Simulation summary

compound, space group, system, theory, remark, result, observed
Cr3Si-type Nb3Pt, -, P = 8 GPa, PET-OMat-S (machine-learned potential), -, volume 16.9 Å³/atom, Nb3Pt (Pm-3n) at ambient pressure: volume = 16.96 Å³/atom (diffraction)
cubic CsPbBr3, -, -, GW (G₀W₀@LDA), -, computed band gap 2.45 eV, -
ordered W0.5Mo0.5O3, P21, "biaxial ε∥ = +1.6%, (001) plane", WC, -, volume 13.8 Å³/atom, -
ordered NaTa0.5Nb0.5O3, R3, -0.75% strain applied along the [0001] axis, GGA-PBE, doubtful, shortest distance from Na to its first shell of neighbours 2.458 Å, -
ordered Co2Hf0.5Zr0.5Si2, Cmmm, -3% strain applied along the [010] axis, MACE-MPA-0 (machine-learned potential), -, "energy relative to the unstrained cell 6.916 meV/atom; uniaxial stress, positive in tension -5.472 GPa", -
S, P3121, -, GGA-PBE, doubtful: it relaxed to a cell whose proportions differ from the given one's by over 8%, bulk modulus 7 GPa, "S (orthorhombic, Fddd): bulk modulus = 7.7 GPa"
hexagonal FeSe, -, "biaxial ε∥ = -1.5%, (0001) plane", LDA, -, density of states within about 0.2 eV of the Fermi level 1.222 states/eV per atom; mean Fermi velocity 2.566 10⁵ m/s; spin polarisation near the Fermi level -45.13 %; largest spin moment on one atom 1.950 μB, -
YSc2InN4, R3m, -, PET-MAD-S 1.6 (machine-learned potential), -, volume 12.4 Å³/atom, -
ordered TiTa0.5Nb0.5Si4, Cm, -, GGA-PBEsol, -, density of states within about 0.4 eV of the Fermi level 0.403 states/eV per atom, -
Ru5Ni, P-3m1, -, WC, -, volume 13.1 Å³/atom, -
ordered ZnS0.75Te0.25, Cm, "biaxial ε∥ = -3%, (001) plane", LDA, -, computed smallest direct gap 0.573 eV, -
Li4Ag2Mn2O7, C2, -, PBE+U, -, lattice constant a 10.33 Å; lattice constant b 6.160 Å; lattice constant c 5.312 Å; β of the conventional cell 109.1 °, -